Computed values

Li2AlZn (space group F-43m), 1 + 1 superlattice
functional: DFT-PBEsol
ν_VRH: 0.179
longitudinal wave velocity of the polycrystalline aggregate: 5.831 km s⁻¹
vt (polycrystal): 3.647 km s⁻¹
elastic Debye temperature θD: 490.6 K

NaCl-type KBr
functional: DFT-PBEsol
ν_VRH: 0.276
longitudinal wave velocity of the polycrystalline aggregate: 3.067 km s⁻¹
vt (polycrystal): 1.705 km s⁻¹
elastic Debye temperature θD: 172.4 K
experiment: Poisson's ratio = 0.3 (rocksalt), longitudinal speed of sound = 3.051 km/s (rock salt, single crystal, 300 K, Hill average of single-crystal constants, ultrasonic pulse), transverse speed of sound = 1.695 km/s (isotropic speed), Debye temperature = 173 K (single crystal)

zinc-blende ZnS
functional: DFT-PBEsol
ν_VRH: 0.311
longitudinal wave velocity of the polycrystalline aggregate: 5.463 km s⁻¹
vt (polycrystal): 2.860 km s⁻¹
elastic Debye temperature θD: 356.0 K
experiment: Poisson's ratio = 0.31 (sphalerite), longitudinal speed of sound = 5.31 km/s (sphalerite, mean value for mineral), transverse speed of sound = 2.78 km/s (from the shear modulus and density), Debye temperature = 315 K (zincblende)

C15 Rh₂Sr
functional: DFT-PBEsol
ν_VRH: 0.340
longitudinal wave velocity of the polycrystalline aggregate: 4.587 km s⁻¹
vt (polycrystal): 2.259 km s⁻¹
elastic Debye temperature θD: 285.6 K
experiment: Debye temperature = 250 K (cubic Laves phase C15 (MgCu2 type), ceramic, calorimetric, specific heat)